B1WC gives ordered Ga₀.₅Al₀.₅N [R3̄m] (+0.75% uniaxial strain along [0001]) a computed E_g of 3.2 eV.

HSE06+D3(BJ) gives β-SeO₂ (-0.8% biaxial strain in the (001) plane) a lowest optical phonon frequency at Γ (imaginary shown as negative) of 46.09 cm-1.

MACE-MPA-0 (machine-learned potential) predicts that Mg2Cd3S3Se2 [R3m] has an atomic volume of 27 Å^3/atom.

DFT-PBEsol gives stannite Cu2ZnGeSe4 [I-42m] an atomic volume of 21 Å^3/atom. As measured, Cu2ZnGeSe4 (I-42m) has a volume of 21.73 Å³/atom (diffraction).

DFT-PBEsol gives MgCd2Zn3O6 [P3m1] an elastic stiffness c44 of 17.78 GPa, a Poisson's ratio (Hill) of 0.395, a longitudinal sound speed in the polycrystalline material of 5.255 km s⁻¹, a polycrystalline shear wave velocity of 2.192 km s⁻¹ and a Debye temperature from elastic wave velocities of 313.1 K.

DFT-r2SCAN predicts that Zn₂SnSiAs₄ [I4̄2m] (at 1.5 GPa) has an atomic volume of 23 Å^3/atom.

WC gives Au₂Al [Cmc2₁] an atomic volume of 17 Å^3/atom.

WC gives SrNiSn₃ [I4mm] a DOS near E_F (about ±0.2 eV) of 0.350 states/eV per atom.